First-principles data

| formula | symmetry | system | theory | remark | result | experiment |
|---|---|---|---|---|---|---|
| Sn3Si2GeSe12 | P1 | - | SevenNet-0 (machine-learned potential) | - | enthalpy of formation -0.30 eV per atom | - |
| ZrTe2 (zirconium ditelluride) | Pa-3 | - | DFT-LDA | - | Debye temperature from elastic constants 196.1 K | - |
| AgCd2InSe4 | Cm | - | WC | doubtful: it includes the strain energy of another functional's geometry | enthalpy of formation -0.43 eV per atom | - |
| PtNi3 | Cmmm | +3% shear strain between [010] and [100] | GGA-PBE | - | mean nearest-neighbour distance 2.553 Å; minimum first-shell coordination distance d_min of Pt 2.553 Å; maximum distance from Pt to its first-shell neighbors 2.641 Å | - |
| ordered Nb0.5Ta0.5W | P4mm | - | r2SCAN meta-GGA | - | density of states within about 0.2 eV of the Fermi energy 0.587 states/eV per atom; average v_F 7.359 10⁵ m/s | - |
| Sn2In3Ni3 | Pm | - | WC | doubtful: it includes the strain energy of another functional's geometry | enthalpy of formation -0.08 eV per atom | - |
| HfO2 | Pbcn | - | optB88-vdW | - | atomic volume 12.1 Å3/atom | HfO2 (P21/c): volume = 11.53 Å³/atom (diffraction) |
| h-boron nitride | P6_3/mmc | uniaxially strained by +0.8% along [11-20] | rev-vdW-DF2 | - | c 6.551 Å; mass per unit volume 2.292 g/cc; mean nearest-neighbour distance 1.449 Å; minimum first-shell coordination distance d_min of B 1.449 Å; maximum distance from B to its first-shell neighbors 1.456 Å; mean transverse normal strain -0.068 % | unstrained BN (hexagonal (h-BN), P63/mmc): a = 2.504, c = 6.666 Å; unstrained BN (hexagonal, P63/mmc): density = 2.25 g/cm³ (theoretical) |